DFT results

Calculations on BaCa2Ag (space group P4/mmm, no. 123) with MACE-MPA-0 (machine-learned potential) yield an average volume per atom of 38 Å³ per atom.
Experimentally, unstrained PdPtF6 (R-3) has a volume of 13.11 Å³/atom (diffraction). With OFR2, we obtain for PdPtF6 (space group R-3, no. 148) ([0001] axis strained uniaxially by -1%) an average volume per atom of 13 Å³ per atom.
Calculations on In4GaAl3Sb8 (space group I-4m2, no. 119) with PET-MAD-S 1.6+D3(BJ) (machine-learned potential) yield an average volume per atom of 32 Å³ per atom.
Calculations on BaSrAu2Sn (space group C2) with GGA-PBEsol yield an average volume per atom of 28 Å³ per atom.
With MACE-MPA-0 (machine-learned potential), we obtain for Hg4CdSe4Te (space group Imm2, no. 44) an average volume per atom of 32 Å³ per atom.
Measurements on BaNbO3 (Pm-3m) at ambient pressure find a volume of 13.18 Å³/atom (diffraction). With rMS-RPBEl, we obtain for cubic BaNbO3 (at 15 GPa) an average volume per atom of 13 Å³ per atom.
Measurements on TeO2 (P41212) find a volume of 14.66 Å³/atom (diffraction). Calculations on TeO2 (space group Fdd2) with r²SCAN yield an average volume per atom of 16 Å³ per atom.
With HISS, we obtain for NbVW (space group P-3m1) (remark: doubtful: it relaxed to a cell whose proportions differ from the given one's by over 8%) an average volume per atom of 16 Å³ per atom.
Calculations on ordered Sn0.375Si0.125Ge0.5 (space group R3m, no. 160) with PET-OMAD-S (machine-learned potential) yield an average volume per atom of 27 Å³ per atom.
When unstrained CaGeO3 (Pnma) is measured, the volume is 10.32 Å³/atom (diffraction). Calculations on calcium metagermanate perovskite (space group Pnma, no. 62) ((100) in-plane biaxial strain of -2.25%) with r2SCAN+D3(BJ) yield an average volume per atom of 10 Å³ per atom.
With HSEsol, we obtain for Ta2Nb2AsBi3 (space group Pmm2) an average volume per atom of 21 Å³ per atom.
Calculations on NaTiSe2 (space group I-4m2, no. 119) with SCAN+rVV10 yield an average volume per atom of 24 Å³ per atom.
With HISS, we obtain for Nb5In3 (space group Cmmm, no. 65) an average volume per atom of 19 Å³ per atom.
With LDA, we obtain for MoCo (space group P4/mmm) (-1% biaxial strain in the (001) plane) an average volume per atom of 12 Å³ per atom.
Calculations on ordered NbW0.5Mo0.5 (space group C2/m, no. 12) with rVV10 yield an average volume per atom of 17 Å³ per atom.
Calculations on Ag2GaBSe4 (space group I-4) with mBEEF yield an average volume per atom of 22 Å³ per atom.
With vdW-DF3-opt1, we obtain for K3ZnF6 (space group P-1, no. 2) an average volume per atom of 16 Å³ per atom.
Calculations on TaPd2Ni (space group P4/mmm, no. 123) with PET-OMat-S (machine-learned potential) yield an average volume per atom of 15 Å³ per atom.
With mBEEF, we obtain for CuSi2P3 (space group Imm2) (-2% biaxial strain in the (100) plane) an average volume per atom of 17 Å³ per atom.
With LDA, we obtain for La3CoSn (space group Pm-3m, no. 221) ((111) in-plane biaxial strain of +1.6%) an average volume per atom of 29 Å³ per atom.
Calculations on SrPdH4 (space group Immm, no. 71) with r²SCAN yield an average volume per atom of 12 Å³ per atom.
With r2SCAN+SOC, we obtain for InGaAl3P5 (space group Imm2) an average volume per atom of 21 Å³ per atom.
Calculations on Sn3Si2Ge4C3 (space group Cm, no. 8) with HSE03 yield an average volume per atom of 19 Å³ per atom.
Experimentally, unstrained GaS (P63/mmc) has a volume of 21.57 Å³/atom (diffraction). With GGA-PBEsol, we obtain for gallium(II) sulfide (space group Pnnm, no. 58) ([100] axis strained uniaxially by +1%) an average volume per atom of 22 Å³ per atom.